{"formula": "(001) Hf3Ru2Au4 surface", "sg": "I4/mmm, #139", "xc": "r²SCAN", "work function [eV]": 3.98}
{"formula": "CH2-bridged silicon dimer with HO (left) and Cl (right) terminations at +1.5% strain", "xc": "GGA-PBE", "strain and crowding energy [eV per dimer]": 0.40, "ionisation energy [eV]": 4.85}
{"formula": "lithium hexafluorotitanate", "sg": "P-31m, #162", "xc": "r2SCAN+rVV10", "mean electron mass [electron masses]": 22.89}
{"formula": "(11-20) Zr2GaC MAX phase surface", "xc": "r2SCAN+rVV10", "work function [eV]": 3.03}
{"formula": "LiSrPd", "sg": "P63/mmc, #194", "xc": "r²SCAN", "volume [Å³ per atom]": 24.1}
{"formula": "bismuth phosphate", "sg": "Pbcn, #60", "xc": "r²SCAN", "net moment [μB per atom]": 0.00}
{"formula": "Si: silicon with 1 As added and 3 Si removed, in charge state −2, structure 33fcff", "xc": "Our DFT code (PBEsol)", "energy from the start [eV]": -0.80}
{"formula": "Ag2NiO2", "sg": "C2/m", "xc": "r²SCAN", "energy of formation [eV per atom]": -0.61}
{"formula": "cubic perovskite LiSrF3", "xc": "r2SCAN+rVV10", "volume [Å³ per atom]": 10.9}
{"formula": "threefold F in HfO2, 2 nm on 1.43 nm of SiO2 with a dipole of −0.2 V", "xc": "HSE06", "binding energy [eV]": 0.000}
{"formula": "Ti3Pt2Bi2", "sg": "I4/mmm, #139", "xc": "r2SCAN+rVV10", "net moment [μB per atom]": 0.00}
{"formula": "LiBiZrF8", "sg": "I-4", "xc": "r²SCAN", "energy of formation [eV per atom]": -3.37}
{"formula": "NaAcSiSe4", "sg": "Ama2, #40", "case": "H interstitial (H(i))", "xc": "the study of a defect (r2SCAN, against HSE06's band edges)", "defect's formation energy in mid-gap, under the growth that favours it [eV]": 1.81}
{"formula": "CsSbO3", "sg": "R-3, #148", "xc": "HSE06+D3", "calculated least direct gap [eV]": 4.79, "density [g/cm³]": 5.55}
{"formula": "CsSbSe2", "sg": "P21/c, #14", "xc": "HSE06", "calculated band gap [eV]": 1.92}
{"formula": "zinc fluoride", "sg": "I-42d, #122", "xc": "r²SCAN", "volume [Å³ per atom]": 23.5, "measured": "ZnF2 (P42/mnm): volume = 11.56 Å³/atom (diffraction)"}
{"formula": "(101) BaRh surface", "sg": "Pnma, #62", "xc": "r²SCAN", "work function [eV]": 2.01}
{"formula": "ThTa8Ru", "sg": "P4/nmm", "case": "(001) surface", "xc": "r²SCAN", "surface energy [J/m²]": 0.98}
{"formula": "CdSb2O4", "sg": "P2/m, #10", "xc": "HSE06", "calculated least direct gap [eV]": 3.34}
{"formula": "(111)-oriented silicon strained by +3% and fully capped with CH3 and SiH3 groups in a 2:1 ratio", "xc": "Our DFT code (LDA)", "grafting energy [eV per site]": 0.121, "ionisation potential [eV]": 4.26}
{"formula": "as-grown Si:Ga (Ga concentration 10^17.2 cm⁻³, growth at 450 °C)", "xc": "VASP (PBEsol)", "log10 of the holes per cm³": 17.17, "acceptor level [eV]": 0.0362}
{"formula": "Pr2YPt2", "sg": "C2/m, #12", "xc": "r²SCAN", "remark": "4f moments left out", "largest atomic moment [μB]": 0.09, "magnetisation [T]": 0.04, "size of the spin polarisation at Fermi level [%]": 1}
{"formula": "(20-1) Hf3Cu4Sn4 surface", "sg": "C2/m, #12", "xc": "r²SCAN", "remark": "on (20−1), nearest to Hf and Sn", "barrier to splitting adsorbed NH3 in r2SCAN [eV]": 1.20, "transition-state energy for splitting NH3 in r2SCAN [eV]": -0.30}
{"formula": "Cu2Sb", "sg": "P4/nmm", "case": "(001) surface", "xc": "GGA-PBE", "surface energy [J/m²]": 0.42}